Formula & Symmetry & System & Method & Remark & Result & lab value \\
\hline
rock-salt calcium telluride & - & - & PBE & - & calculated E$_{g}$ 1.84 eV & optical gap 4.1 eV \\
Mo4S3Se4Te & Cm & +0.8% uniaxial strain along [010] & PBE+D3(BJ) & doubtful & electron effective mass m* 0.63 m_e & - \\
Ta4NbWCN5 & Pm & - & PBE & - & a-axis lattice constant 5.212 Å; b-axis length 2.913 Å; unit cell dimension c 9.123 Å; mass density 12.98 g/cm3; mean NN distance 2.078 Å; angle β between the conventional lattice vectors a and c 90.00 ° & - \\
A15 Nb3Al & Pm-3n & - & PET-OMAD-S (machine-learned potential) & - & G$_{VRH}$ 44.65 GPa; E$_{VRH}$ 121.0 GPa; C$_{11}$ 218.4 GPa; C$_{12}$ 99.05 GPa; C$_{44}$ 36.72 GPa; ν$_{H}$ 0.355 & - \\
CaSrTi$_{2}$O$_{6}$ & #38 & - & r2SCAN & - & a-axis lattice constant 7.734 Å; b-axis length 5.496 Å; unit cell dimension c 5.541 Å; mass density 4.504 g/cm3; mean NN distance 2.016 Å; shortest bond length from Ti to its first coordination sphere 1.863 Å & - \\
orthorhombic platinum silicide & - & -1.6% uniaxial strain along [001] & PET-OMAD-S (machine-learned potential) & - & strain energy per atom 2.350 meV/atom; uniaxial tensile stress (negative in compression) -3.212 GPa & - \\
CaMgF$_{4}$ & #65 & +3.6% uniaxial strain along [100], other dimensions held & PBE & - & mean NN distance 2.103 Å; shortest bond length from Ca to its first coordination sphere 2.286 Å; maximum first-shell Ca–neighbour separation r$_{max}$ 2.288 Å & - \\
ZnSiN$_{2}$ (zinc silicon nitride) & #160 & +1% biaxial strain in the (0001) plane & PBE & - & a-axis lattice constant 3.116 Å; unit cell dimension c 15.62 Å; mass density 4.607 g/cm3; mean NN distance 1.797 Å; shortest bond length from Si to its first coordination sphere 1.661 Å; maximum first-shell Si–neighbour separation r$_{max}$ 1.661 Å & - \\